Computed values

Calculations on neutral Pt_i in Mg2Pt6B (space group P4/mmm, tetragonal) (calculated in a cell of 36 atoms) with HSE yield a DOS within ~0.4 eV of EF of 0.351 states/eV per atom.
With r2SCAN+SOC, we obtain for neutral B_i in MoCuAl10 (space group P-1, triclinic) (calculated in a cell of 36 atoms) a DOS within ~0.4 eV of EF of 0.420 states/eV per atom.
With r²SCAN, we obtain for Ni_Cu in Rh3Cu (space group I4/mmm, tetragonal) (sublattice concentration 1/8) a DOS within ~0.4 eV of EF of 1.198 states/eV per atom.
Calculations on Ni_Al in BaCaCuAl (space group R3m, rhombohedral) (sublattice concentration 1/7) with DFT-LDA yield a DOS within ~0.4 eV of EF of 0.808 states/eV per atom.
Calculations on the (001) surface of K2IrO4 (space group C2/m, monoclinic) (slab thickness = 5.8 Å) with GGA-PBEsol yield a workfunction of 3.0 eV.
Calculations on neutral v_Pd (next to 8 Pd and 4 Ti) in TiPd6Bi (space group P4/mmm, tetragonal) (32-atom host supercell, chemical potentials taken from the elemental phases) with r²SCAN yield a formation energy E_f of 1.8 eV.
Calculations on a (11-20) surface slab of potassium hexafluoroiridate(V) (roughly 8 angstroms thick, using the ordered phase's crystallographic axes, outermost fluorine atoms replaced by bromine) with DFT-LDA yield an electron affinity (EA) of 5.8 eV.
Calculations on the (100) surface of Ba2InO3F (space group P4/nmm, tetragonal) (slab thickness = 10.4 Å) with GGA-PBEsol yield a surface energy γ of 0.7 J m-2.
With v2-sregTM, we obtain for magnesium tin nitride (space group I-42d, tetragonal) a calculated maximum bandgap in the neighbourhood of the Fermi energy of 1.243 eV and a calculated HOMO-LUMO energy gap ΔEHL of 1.243 eV. Experiment gives MgSnN2 (alloy, Fm-3m) a band gap of 2.3 eV.
With r²SCAN, we obtain for Y2Sc5AlN8 (space group C2/m, monoclinic) a lattice parameter along the a axis of 10.11 Å, a unit-cell parameter b of 4.608 Å and a lattice parameter c of 9.207 Å.
With GGA-PBEsol, we obtain for the (110) surface of MgRuIrGe (space group F-43m, cubic) (slab thickness = 8.5 Å) a surface energy γ of 1.9 J m-2.
Calculations on Te substituting for Bi in SrZnBiF (space group P4/nmm) (1 in 8) with HSE yield a calculated maximum bandgap in the neighbourhood of the Fermi energy of 0.270 eV and a calculated HOMO-LUMO energy gap ΔEHL of 0.000 eV.
With GGA-PBEsol, we obtain for the (010) surface of PTO (space group C2/m, monoclinic) (slab thickness = 5.7 Å) a surface energy γ of 0.7 J m-2.
Calculations on Co4PdPt5Ni2 (space group P1, triclinic) with EAM (force field) yield an atomic volume of 13 A^3/atom.
With HSE, we obtain for the (001) surface of Pd3AsSe (space group C2/m, monoclinic) (slab thickness = 19.2 Å) a workfunction of 4.9 eV.
Calculations on N_O (site 2 of 2) in Sc2VAlO6 (space group R3, rhombohedral) (N doping level: 16.7%) with HSE yield a lattice parameter along the a axis of 5.140 Å, a lattice parameter c of 13.57 Å, a mean dopant-site bond length (CN = 4) of 2.054 Å and a volume change per atom of -0.118 %.